Simulation summary

At the DFT (PBEsol) level, TlYSeTe (space group P-6m2) shows an electron effective mass m* of 0.70 m₀.
According to r2SCAN meta-GGA, Ta<sub>7</sub>Zr (space group P4/mmm) has a mean atomic volume of 18.6 Å3/atom.
At the r2SCAN meta-GGA level, a 2D form of ordered Sb<sub>2</sub>S<sub>1.5</sub>Se<sub>1.5</sub> (biaxial in-plane strain ε = +4%) (remark: doubtful) shows an ionization energy of 5.88 eV.
According to MACE-MPA-0 (machine-learned potential), PtCr<sub>7</sub> (space group I4/mmm) has a VRH shear modulus G of 85.11 GPa, a Young's modulus (Voigt–Reuss–Hill average) of 220.3 GPa, a stiffness matrix element C11 of 283.9 GPa, a stiffness matrix element C12 of 119.7 GPa, a stiffness matrix element C13 of 134.5 GPa and a stiffness matrix element C33 of 261.6 GPa.
According to PET-MAD-S 1.6 (machine-learned potential), Sn<sub>6</sub>N<sub>6</sub>TeS<sub>2</sub> (space group P-31m) has a heat of formation of 0.21 eV atom⁻¹.
At the MACE-MPA-0 (machine-learned potential) level, Hf2Nb2Ge3 (space group R-3m) shows a mean atomic volume of 19.5 Å3/atom.
According to SCAN0, Rh<sub>3</sub>Li<sub>2</sub>NaO<sub>6</sub> (space group R-3) has a calculated bandgap energy of 4.65 eV.
According to MACE-MPA-0 (machine-learned potential), AuCuCs<sub>2</sub>Cl<sub>6</sub> (space group I4/mmm) has a lowest zone-centre optic mode frequency (negative when imaginary) of 25.85 cm^-1.
At the HSE06 hybrid DFT level, Mo<sub>2</sub>Ti<sub>4</sub>W<sub>2</sub>Ta (space group C2/m) (remark: doubtful: it includes the strain energy of another functional's geometry) shows a heat of formation of -0.02 eV atom⁻¹.
At the DFT (PBEsol) level, NiV<sub>5</sub>Nb<sub>6</sub> (space group Immm) shows a mean atomic volume of 15.1 Å3/atom.
According to rev-vdW-DF2, Al<sub>2</sub>Mg<sub>2</sub>Se<sub>5</sub> (space group P-3m1) (+1.5% shear, axes [1-100] and [0001]) has an electron effective mass m* of 0.17 m₀.
At the PET-MAD-S 1.6 (machine-learned potential) level, Pb3Hg2S3Te2 (space group I-4m2) shows a heat of formation of -0.29 eV atom⁻¹.
At the r2SCAN meta-GGA level, AlGa<sub>3</sub>NSb<sub>3</sub> (space group R3m) shows a density of 5.167 g cm⁻³, a mean nearest-neighbor separation of 2.403 Å, a unit-cell parameter a of 4.118 Å, a c-axis lattice parameter of 40.40 Å and a mean distance d<sub>avg</sub> of the 4 nearest atoms from the Sb site of 2.611 Å.
At the PET-MAD-S 1.6 (machine-learned potential) level, W<sub>2</sub>PbSrSe<sub>8</sub> (space group I-4) shows a mean atomic volume of 29.3 Å3/atom.
According to r2SCAN meta-GGA, Ga<sub>5</sub>FeLu (space group P4/mmm) (remark: doubtful: it includes the strain energy of another functional's geometry) has a heat of formation of -0.33 eV atom⁻¹.
According to rev-vdW-DF2, Zr<sub>2</sub>HfSe<sub>6</sub> (space group P-31c) (+1% (0001) biaxial strain) has a mean atomic volume of 25.4 Å3/atom.
According to r2SCAN meta-GGA, Fe<sub>2</sub>MoTiAs<sub>4</sub> (space group Pm) has a density of states within about 0.2 eV of the Fermi energy of 0.414 states/eV per atom, a spin polarisation in the vicinity of the Fermi level of -3.44 % and a maximum atom-resolved spin moment of 2.814 Bohr magnetons.
At the SCAN+rVV10 level, NpFe2Si2 (space group I4/mmm) (+4.5% biaxial strain in the (001) plane) (remark: doubtful) shows a density of states within about 0.2 eV of the Fermi energy of 0.988 states/eV per atom, a spin polarisation in the vicinity of the Fermi level of -46.24 % and a maximum atom-resolved spin moment of 3.458 Bohr magnetons.
According to GAM, Mn<sub>5</sub>Te<sub>4</sub> (space group I4/m) (spin-paired calculation) has a density of states within about 0.2 eV of the Fermi energy of 1.673 states/eV per atom.
According to PBEsol+U+SOC, MnGe<sub>4</sub>S<sub>5</sub> (space group I4) (remark: not the ground state; doubtful: the gap is so narrow that the bands may be inverted) has an electron effective mass m* of 0.20 m₀.
According to DFT (PBEsol), SrNa<sub>4</sub>CSe (space group P-6m2) has a heat of formation of 0.10 eV atom⁻¹.
According to r2SCAN meta-GGA, Sn<sub>2</sub>Mn (space group I4/mcm) (remark: doubtful) has a mean atomic volume of 21.5 Å3/atom. As measured, it has a volume of 20.13 Å³/atom (diffraction).
According to vdW-DF-cx, MoW2S4Se2 (space group P-3m1) has a density of states within about 0.2 eV of the Fermi energy of 0.403 states/eV per atom.
According to LDA+U, CoBaSe<sub>2</sub>O<sub>8</sub> (space group R-3) (magnetic moments in a 120° spiral) has a maximum atom-resolved spin moment of 2.707 Bohr magnetons and an energy relative to the state initialized with parallel spins of -0.043 meV per Co atom.
According to HSE06 hybrid DFT, fcc Co has a net magnetization of 1.80 Bohr magnetons per atom. As measured, Co (Fm-3m) has a saturation moment per atom of 1.7 μB (close-packed cubic).
At the SevenNet-l3i5 (machine-learned potential) level, Al<sub>4</sub>CuPtBa<sub>2</sub> (space group Amm2) shows a VRH shear modulus G of 18.96 GPa, a Young's modulus (Voigt–Reuss–Hill average) of 50.29 GPa, a Poisson's ratio (Hill) of 0.327, a polycrystalline longitudinal elastic wave velocity v<sub>l</sub> of 3.671 km/s, a polycrystalline transverse sound velocity of 1.863 km/s and a Debye temperature from elastic wave velocities of 214.4 K.
At the DFT (PBEsol) level, RhLi<sub>2</sub>Cs<sub>2</sub>O<sub>4</sub> (space group Immm) shows a net magnetization of 0.11 Bohr magnetons per atom.
At the DFT-LDA level, Co<sub>4</sub>TaSc<sub>3</sub> (space group P4/mmm) (+2% (001) biaxial strain, out-of-plane dimension fixed) shows a density of states within about 0.2 eV of the Fermi energy of 0.963 states/eV per atom.
According to HSE06 hybrid DFT, Ru<sub>3</sub>WTi<sub>2</sub>Ta<sub>2</sub> (space group P4mm) has a mean atomic volume of 15.3 Å3/atom.
According to optB86b-vdW, PdSc<sub>2</sub>Si<sub>2</sub> (space group C2/m) (+2.4% axial strain in the [001] direction) (remark: doubtful: the average over energy may be far from the value at the Fermi level itself, and can even change the other way) has a density of states within about 0.2 eV of the Fermi energy of 0.735 states/eV per atom.
At the DFT (PBEsol) level, SrUO<sub>4</sub> (space group R-3m) shows a mean atomic volume of 13.5 Å3/atom.
According to DFT-LDA, Al<sub>5</sub>Ni<sub>4</sub>Co (space group P3m1) (-3.6% (0001) biaxial strain) has a mean atomic volume of 11.5 Å3/atom.